Calculated properties

r²SCAN run on Al3Cu2Co2 in C2/m finished: density of states within about 0.2 eV of the Fermi level = 0.545 states/eV per atom
LDA run on NpN in Fm-3m finished: density of states within about 0.2 eV of the Fermi level = 2.019 states/eV per atom, mean Fermi velocity = 1.630 10⁵ m/s, spin polarisation near the Fermi level = 69.74 %, shear modulus (Hill average) = 85.42 GPa, Young's modulus (Hill average) = 227.3 GPa, elastic constant C11 = 431.6 GPa
MS-PBEl run on Al4CuIrBa2 in Amm2, biaxial ε_∥ = +2.4%, (100) plane finished: density of states within about 0.2 eV of the Fermi level = 0.549 states/eV per atom
PBEsol run on Sc4PdNi3 in R-3m, -2% biaxial strain in the (0001) plane finished: density of states within about 0.2 eV of the Fermi level = 0.668 states/eV per atom, energy relative to the unstrained cell = 8.224 meV/atom, mean in-plane stress, positive in tension = -4.132 GPa
TM run on NiFeAs in P-62m, uud spin arrangement finished: density of states within about 0.2 eV of the Fermi level = 0.668 states/eV per atom, spin polarisation near the Fermi level = -0.82 %, largest spin moment on one atom = 2.203 μB
r2SCAN+SOC run on FeIrCaP2 in I-4m2 finished: density of states within about 0.2 eV of the Fermi level = 0.328 states/eV per atom
HSE06 run on EuPtAl2 in Cmcm finished: density of states within about 0.2 eV of the Fermi level = 0.404 states/eV per atom, spin polarisation near the Fermi level = 11.60 %, largest spin moment on one atom = 6.964 μB
rev-vdW-DF2 run on Ca2Ir3As4 in P4mm, +1.5% uniaxial strain along [001], other dimensions held (remark: doubtful) finished: density of states within about 0.2 eV of the Fermi level = 0.407 states/eV per atom
r²SCAN run on hexagonal close-packed Ni finished: density of states within about 0.2 eV of the Fermi level = 1.859 states/eV per atom, mean Fermi velocity = 2.344 10⁵ m/s, spin polarisation near the Fermi level = -85.11 %, largest spin moment on one atom = 0.762 μB [measured: Ni (Fm-3m): ordered moment = 0.6 μB (for Ni, reduced to saturation at 0 K)]
PBEsol run on Ta5Os in Cmmm finished: density of states within about 0.2 eV of the Fermi level = 0.765 states/eV per atom
r2SCAN+rVV10 run on TiTaSi in P4/nmm finished: density of states within about 0.2 eV of the Fermi level = 0.507 states/eV per atom
r²SCAN run on PdCoSi2 in Pmc2_1 finished: density of states within about 0.2 eV of the Fermi level = 0.269 states/eV per atom